Relaxed structures from a DFT study of interstitial N in BaTiO3 (P4mm)

They can include metastable forms and reference structures, such as a clean host or a free molecule. Learned potentials proposed many of the starting structures, and made any amorphous part.

A periodic cell (Ba12NO36Ti12, charge -1), relaxed in r2SCAN with forces of up to 0.18 eV/Å left:
61
Lattice="-3.972 -7.944 -4.1134 3.972 -7.944 4.1134 -7.944 3.972 4.1134" pbc="T T T"
Ti -5.97 -5.924 -2.118
O -1.989 -11.855 -2.019
O -3.948 -9.895 -2.002
O -5.98 -7.923 -1.993
O -2.003 -7.867 -1.995
O -7.954 -5.95 -2
Ti -2.042 -5.934 -1.987
O -4.052 -5.925 -1.895
O -2.007 -3.926 -1.929
Ba -3.976 -11.88 -0.019
Ba -0.083 -11.849 0.002
O -5.971 -9.886 0.044
Ba -4.003 -7.921 0.004
Ba -0.035 -7.926 0.008
Ba -7.839 -3.993 0.028
Ba -4.005 -3.925 0.027
Ba -0.031 -3.922 0.007
Ba -0.157 -0.035 0.034
O -1.992 -13.87 0.125
O -2.005 -9.885 0.123
O -9.942 -5.896 0.101
O -5.976 -5.931 0.125
O -1.993 -5.922 0.146
O -5.976 -1.965 0.13
O -2.017 -1.986 0.157
Ti -9.986 -5.926 1.948
Ti -6.02 -9.857 1.987
Ti -2.053 -9.883 1.976
Ti -6.006 -5.94 1.988
Ti -2.039 -5.926 2.039
Ti -6.032 -1.925 2.005
O -2.003 -11.881 2.118
O -7.957 -9.873 2.09
O -3.966 -9.872 2.098
O 0.011 -9.902 2.122
O -5.97 -7.88 2.051
O -1.972 -7.936 2.109
O 1.978 -7.907 2.12
O -7.948 -5.915 2.118
O -3.962 -5.941 2.125
O 0.022 -5.926 2.114
O -5.957 -3.975 2.139
O -1.981 -3.971 2.149
O -3.962 -1.982 2.134
Ti -2.068 -1.959 2.05
O -5.956 -0.03 2.133
O -7.91 -1.967 2.193
O -5.97 -10.805 3.624
Ba -3.965 -7.896 4.122
Ba -0.026 -7.934 4.117
O -1.976 -6.046 4.145
Ba -4.016 -3.95 4.095
Ba -4.004 0.037 4.092
O -5.981 -5.957 4.245
O -5.965 -1.966 4.244
N -6.018 -9.627 4.356
O -2.003 -4.081 5.867
Ti -2.004 -5.883 6.043
Ti -6.009 -5.972 6.102
Ti -6.003 -1.977 6.093
O -3.979 -5.954 6.217

A periodic cell (Ba12NO36Ti12, charge +1, atomic moments summing to 1.6 μB), relaxed in r2SCAN:
61
Lattice="-3.972 -7.944 -4.1134 3.972 -7.944 4.1134 -7.944 3.972 4.1134" pbc="T T T"
N -3.934 -5.963 -2.617
Ti -6.159 -5.987 -2.196
O -1.976 -11.895 -2.037
O -3.96 -9.926 -2.02
O -5.924 -7.919 -2.016
O -1.991 -7.897 -2.025
O -1.987 -4.02 -2.028
O -4 -5.987 -1.366
Ba -7.916 -4.003 -0.053
O -1.961 -9.957 0.099
O -5.954 -9.948 0.115
Ba -3.962 -8.084 0.076
O -9.923 -5.963 0.086
O -6.03 -5.975 0.113
O -1.896 -5.967 0.107
Ba -3.94 -3.881 0.067
O -5.926 -2.005 0.109
O -1.962 -1.992 0.114
Ti -1.992 -9.988 1.945
Ti -9.916 -5.987 1.926
Ti -5.951 -5.963 1.923
Ti -1.985 -5.984 1.924
Ti -9.696 -2.025 1.907
Ti -5.992 -9.966 1.984
Ti -5.868 -1.984 1.959
Ti -1.93 -1.986 1.963
O -1.934 -11.978 2.091
O -7.915 -9.952 2.125
O -3.909 -9.987 2.081
O 0.041 -9.961 2.084
O -5.939 -7.962 2.091
O -1.956 -7.97 2.086
O -3.949 -5.972 2.05
O 0.027 -5.97 2.086
O -7.95 -5.936 2.084
O -5.925 -3.977 2.103
O -1.967 -3.966 2.097
O -7.883 -2.001 2.085
O -3.948 -1.974 2.108
O -5.939 -0.019 2.095
O -3.995 1.961 2.078
Ba -3.939 -7.953 4.027
Ba -0.007 -7.979 4.035
Ba -7.946 -7.886 3.968
Ba -0.023 -3.977 4.048
Ba -7.925 -4.002 4.083
Ba -3.969 -3.988 4.068
Ba -7.921 -0.018 4.093
Ba -3.972 -0.035 4.1
O -5.806 -9.95 4.151
O -5.944 -5.988 4.197
O -1.979 -5.981 4.197
O 1.884 -5.976 4.168
O -5.941 -1.999 4.217
Ti -5.995 -6.029 6.027
Ti -2.058 -5.987 6.03
Ti -5.991 -2.042 6.072
O -3.959 -6.01 6.176
O -5.941 -3.991 6.187
O -1.979 -4.012 6.195
Ba -3.974 -4.073 8.1

A periodic cell (Ba12NO36Ti12, atomic moments summing to 0.8 μB), relaxed in r2SCAN with forces of up to 0.21 eV/Å left:
61
Lattice="-3.972 -7.944 -4.1134 3.972 -7.944 4.1134 -7.944 3.972 4.1134" pbc="T T T"
Ti -6.01 -5.928 -2.137
O -1.98 -11.844 -2.02
O -3.95 -9.894 -2.008
O -5.959 -7.93 -1.995
O -1.988 -7.87 -1.972
O -7.927 -5.96 -2.011
O -3.968 -5.935 -1.961
O -1.995 -3.904 -1.908
Ti -2.063 -5.98 -1.828
Ba -3.978 -11.878 -0.018
Ba -0.106 -11.844 -0.006
O -5.973 -9.901 0.044
Ba -4.015 -7.928 0.016
Ba -0.021 -7.939 0.024
Ba -7.842 -4.015 0.003
Ba -4.012 -3.924 0.029
Ba -0.026 -3.94 0.02
Ba -0.165 -0.051 0.021
O -1.99 -13.872 0.121
O -2.009 -9.89 0.127
O -9.941 -5.893 0.094
O -5.95 -5.929 0.108
O -1.987 -5.926 0.119
O -5.981 -1.968 0.122
O -2.016 -1.984 0.151
Ti -6.025 -9.83 1.937
Ti -2.06 -9.883 1.981
O -5.961 -7.882 2.025
Ti -9.999 -5.95 1.954
Ti -6.015 -5.933 1.975
Ti -2.084 -1.958 2.026
Ti -6.047 -1.927 1.987
O -1.984 -11.899 2.113
O -7.935 -9.874 2.087
O -3.979 -9.89 2.11
O 0.005 -9.902 2.117
O -1.979 -7.939 2.107
O 1.984 -7.893 2.117
O -7.935 -5.917 2.105
O -3.945 -5.937 2.119
Ti -2.044 -5.917 2.1
O 0.021 -5.928 2.119
O -5.963 -3.968 2.129
O -1.981 -3.977 2.142
O -7.948 -1.97 2.143
O -3.971 -1.982 2.13
O -5.963 -0.023 2.12
O -5.989 -10.706 3.703
Ba -3.949 -7.881 4.112
Ba -0.028 -7.944 4.118
O -1.979 -6.018 4.135
Ba -4.024 -3.949 4.102
Ba -4.01 0.032 4.078
O -5.978 -5.967 4.237
O -5.975 -1.964 4.238
N -5.993 -9.564 4.361
O -1.989 -4.074 5.934
Ti -6.023 -6.007 6.101
Ti -2.033 -5.876 6.072
Ti -6.014 -2 6.091
O -3.959 -5.953 6.213
